Simulation summary

WMoS4 [P-3m1] by r²SCAN → calculated VBM–CBM gap 0.98 eV; vs measured: WMoS4 (alloy, P63/mmc): band gap = 1.4 eV (photoluminescence at ambient conditions)
Ga2AlSbAs2 [Imm2] by RPBE (remark: doubtful: the gap is so narrow that the bands may be crossed or inverted) → calculated lowest direct band-gap energy E_dir 0.130 eV
MgGe3O7 [C2] by r²SCAN → heat of formation -2.04 eV/atom
In4PAs3 [Pmm2] by AM05 → heat of formation -0.21 eV/atom